ScHfAl6 [P4/mmm, No. 123]; DFT (r2SCAN); theoretical bandgap: 0.00 eV
InPS4 [C2/m, No. 12]; hybrid DFT (HSE06); theoretical bandgap: 2.32 eV [experiment: InPS4 (I-4): band gap 3.44 eV]
Ba4CeZr3O12 [Im-3m, No. 229]; hybrid DFT (HSE06); theoretical bandgap: 4.35 eV
CrRhSnO6 [P42nm, No. 102]; hybrid DFT (HSE06); theoretical bandgap: 0.18 eV